DFT results

HgInPTe (space group R3m, rhombohedral) by DFT-PBEsol (remark: without LO-TO splitting) => highest Γ-point phonon frequency 290 cm⁻¹
alpha-titanium, +4.5% shear strain between [0001] and [11-20] by PET-OMat-S (machine-learned potential) => E$_{strain}$ 4.669 meV per atom, shearing stress 1.786 GPa
FeS$_{6}$F$_{2}$ (space group P$\bar{1}$, triclinic), spins alternating (001) planes by rev-vdW-DF2 => cell volume per atom 18.6 A^3/atom
TaAs2 (space group C2/m), +3% uniaxial strain along [010] by SOGGA => cell volume per atom 17.8 A^3/atom
BaVI4 (space group P2/m) by r²SCAN+D3(BJ) => ρ 4.694 g/cm3, mean distance to the closest neighbouring atom 2.996 Å, lattice parameter a 6.845 Å, cell length b 4.407 Å, cell length c 8.172 Å, ⟨d$_{NN}$⟩ (Ba site, 6-fold coordination) 3.400 Å
BaMnO3 (space group P-3m1) by DFT-PBEsol (remark: not the ground state; without LO-TO splitting) => highest Γ-point phonon frequency 658 cm⁻¹; vs observed: BaMnO3 (P63/mmc): highest zone-centre phonon 653 cm⁻¹ (295 K, far-infrared ellipsometry)
Ru3Co2 (space group I4/mmm) by PET-OMat-S (machine-learned potential) => cell volume per atom 12.7 A^3/atom
Cs$_{2}$NiTeO$_{6}$ (space group P$\bar{3}$m1, trigonal) by PBEsol+DMFT => largest persistent d-electron local moment in the paramagnet 0.031 Bohr magnetons, instantaneous d-shell moment (maximum over sites) 1.180 Bohr magnetons
HgGeTe (space group Pmn2$_{1}$, orthorhombic), on the lattice of HgGeSe by DFT-PBEsol => mean distance to the closest neighbouring atom 2.797 Å, ⟨d$_{NN}$⟩ (Te site, 3-fold coordination) 2.785 Å
BaCaTi2O6 (space group Amm2), +1.5% biaxial strain in the (010) plane by DFT-r2SCAN => lattice parameter a 7.935 Å, cell length b 5.539 Å, cell length c 5.701 Å, ρ 4.892 g/cm3, mean distance to the closest neighbouring atom 2.036 Å, minimum first-shell distance around Ca 2.430 Å
RuPd$_{3}$Ir$_{2}$Si$_{3}$ (space group Cm, monoclinic) by DFT-r2SCAN => DOS near E$_{F}$ (about ±0.4 eV) 0.618 states/eV per atom, ΔE vs. Amm2 order 1.158 meV per atom
YFeIn (space group C2/m), at 2 GPa by DFT-HSE06 (remark: doubtful: it relaxed to a cell whose proportions differ from the given one's by over 8%) => cell volume per atom 22.2 A^3/atom
C$_{5}$H$_{4}$O$_{3}$ (space group P2$_{1}$/c, monoclinic), at 2 GPa by r²SCAN+D3(BJ) => hole conductivity effective mass (directional harmonic mean) 6.629 mₑ
Ag$_{2}$CdSiSe$_{3}$Te (space group Cm, monoclinic), at 0.5 GPa by SevenNet-l3i5 (machine-learned potential) => cell volume per atom 27.6 A^3/atom
CdMnSe$_{2}$ (space group Cm, monoclinic), +1.6% biaxial strain in the (001) plane, other dimensions held by mBJ => max. atomic spin moment m$_{s}$ 4.267 Bohr magnetons
Ca$_{2}$CoCuO$_{4}$ (space group Immm, orthorhombic), Immm order with 50% unlike pairs by CHGNet 0.3.0 (machine-learned potential) => ΔE vs. Cmmm order -1.619 meV per atom
Fe$_{2}$NiB$_{3}$ (space group R32, rhombohedral), on the lattice of Fe2RuB3 by PBEsol+SOC => total magnetic moment per atom 0.25 Bohr magnetons per atom
C$_{2}$N$_{4}$O$_{4}$Te$_{3}$ (space group C2/c, monoclinic), +1% uniaxial strain along [100] by rVV10 => calculated energy gap 0.30 eV
cinnabar (mercury(II) sulfide) (space group P3$_{2}$21, trigonal), at 2 GPa by r²SCAN+D3(BJ) (remark: doubtful: two programs disagree under rev-vdW-DF2) => hole conductivity effective mass (directional harmonic mean) 1.122 mₑ
Sc2GeSe4 (space group P-1) by DFT-r2SCAN => formation energy from the elements -1.40 eV atom⁻¹
Nb$_{2}$As$_{2}$P (space group Cm, monoclinic), on the lattice of Mo2As2P by DFT-r2SCAN => DOS near E$_{F}$ (about ±0.2 eV) 0.601 states/eV per atom
Ti5Ru6 (space group Immm), +2% biaxial strain in the (100) plane, other dimensions held by DFT-PBEsol => DOS near E$_{F}$ (about ±0.4 eV) 0.733 states/eV per atom, E$_{strain}$ 15.22 meV per atom, average of the two in-plane principal stresses (tension taken as positive) 8.547 GPa
Rb$_{2}$Al$_{2}$BiAsH$_{2}$ (space group Pm, monoclinic), -2.4% uniaxial strain along [010], other dimensions held by DFT-HSE06 => calculated energy gap 2.04 eV
Co6PtNi (space group C2/m), +2.4% uniaxial strain along [100] by EAM (force field) => E$_{strain}$ 2.397 meV per atom, uniaxial stress σ (positive in tension) 2.837 GPa
Ba$_{2}$Sr$_{2}$SnGeS$_{8}$ (space group Pm, monoclinic) by DFT-PBEsol => calculated energy gap 2.17 eV
C2H8N4O3 (space group P21/c), at 0.5 GPa by DSH => calculated direct gap E$_{g}$,dir 9.434 eV
Pb$_{3}$CdSe$_{2}$Te$_{2}$ (space group R$\bar{3}$m, rhombohedral), +1.5% biaxial strain in the (11-20) plane, other dimensions held by GFN1-xTB (tight binding) => E$_{strain}$ 5.914 meV per atom, average of the two in-plane principal stresses (tension taken as positive) 2.159 GPa
BiPOS$_{2}$ (space group P4/nmm, tetragonal), at 3 GPa by r²SCAN+D3(BJ) => cell volume per atom 17.3 A^3/atom
Tl$_{2}$HCl (space group P4/mmm, tetragonal) by DFT-r2SCAN => elastic constant C$_{13}$ 5.94 GPa, elastic constant C$_{33}$ 55.80 GPa, elastic constant C$_{44}$ 2.41 GPa, Poisson's ratio from the Hill-averaged bulk and shear moduli 0.356
MoCu$_{2}$ (space group I4/mmm, tetragonal) by DFT-HSE06 => calculated energy gap 0.00 eV
CsCaBiBr$_{6}$ (space group P$\bar{3}$1m, trigonal) by WC => calculated energy gap 0.83 eV
SrCd$_{2}$Sn$_{2}$ (space group P2$_{1}$/m, monoclinic), on the lattice of SrZn2Sn2 by r²SCAN+SOC => DOS near E$_{F}$ (about ±0.2 eV) 0.158 states/eV per atom